Computed values

Compound, Space group, System, Functional, Remark, Result, measured
AlCu3Ni2, Pm, -1.2% (001) biaxial strain, PET-OMat-S (machine-learned potential), -, atomic volume 11.7 Å3/atom, -
Mn2YBaO5, P4/mmm, "+2.4% [001] uniaxial strain, lateral dimensions fixed", BLYP, not the ground state, net magnetization 0.90 μB/atom, "unstrained Mn2YBaO5 (P4/nmm): saturation moment per atom 0.1056 μB (powder, magnetization)"
Hg2SSe, Cm, -, DFT-LDA, -, atomic volume 26.4 Å3/atom, -
BiSbTe3, -, two-dimensional (2D) nanosheet, TPSS, -, E_vac − E_VBM 5.16 eV, -
TiHfC2, Pmmn, -, DFT (PBE), -, atomic volume 11.4 Å3/atom, -
ZrHfO4, Cmmm, -, GW (G₀W₀@PBE), -, theoretical bandgap energy 5.32 eV, -
HgZn2SSe2, Imm2, -, DFT (PBE), -, formation energy -0.52 eV per atom, -
SnSi6C, Cm, -, DFT (PBEsol), -, formation energy 0.20 eV per atom, -
ZnCd4Se2Te3, Imm2, -, DFT (PBE), -, formation energy -0.51 eV per atom, -
GaBaGeH, P3m1, -, r2SCAN meta-GGA, -, lowest q = 0 optical phonon frequency ν_opt (minus sign if imaginary) 100.8 1/cm, -
CoMnGe, P63/mmc, -, r2SCAN meta-GGA, doubtful: it includes the strain energy of another functional's geometry, formation energy -0.16 eV per atom, -
orthorhombic BaF2, Pnma, -, DFT (PBEsol), -, hole effective mass (harmonic mean over directions) 2.146 m0, -
AlGaIn2O6, R3, shear strain of +1.5% between the [11-20] and [1-100] directions, DFT (PBEsol), -, mean nearest-neighbour distance 1.961 Å; shortest Ga–X distance (X in the first shell) 1.947 Å; largest Ga–ligand distance in the first coordination shell 2.082 Å, -
AlCuNi, F-43m, -, DFT (PBE), without LO-TO splitting, ω_max(Γ) 287 1/cm, -
Zn2STe, R3m, "+1.6% (0001) biaxial strain, out-of-plane dimension fixed", GLLB-SC, -, theoretical bandgap energy 0.91 eV, unstrained ZnS0.5Te0.5 (alloy): band gap 2.36 eV
ReLa2O5, I4/m, -1.5% uniaxial strain parallel to [110], DFT (PBEsol), -, theoretical bandgap energy 0.98 eV, -
GeSiCSn, P3m1, -, DFT (PBE), -, atomic volume 17.5 Å3/atom, -
CsRbSnF6, P-3m1, P-3m1 order with 100% unlike pairs, DFT (PBE), -, effective mass of electrons 0.67 m0, -
ZnCdSeTe, P3m1, -, GW (G₀W₀@PBE), -, theoretical smallest valence-to-conduction band gap at the same k-point 1.474 eV, -
PdPtSe4, P21/c, +2% (001) biaxial strain, rev-vdW-DF2, -, average in-plane stress (tensile positive) 1.498 GPa, -
La2Ni2In, P4/mbm, +1.5% shear strain between [110] and [001], DFT-LDA, -, average DOS within approximately ±0.2 eV of the Fermi level 0.695 states/eV per atom, -
ZrHf, P-6m2, -1.5% (0001) biaxial strain, DFT (PBEsol), without LO-TO splitting, ω_max(Γ) 139 1/cm, -
beta-Si3N4, -, -0.8% (11-20) biaxial strain, DFT-LDA, -, theoretical bandgap energy 4.29 eV, "unstrained Si3N4 (cubic spinel, Fd-3m): band gap 4.8 eV (powder, soft X-ray absorption and emission spectroscopy)"
Cd2Li2NAs, R3m, -, SCAN, -, theoretical bandgap energy 0.00 eV, -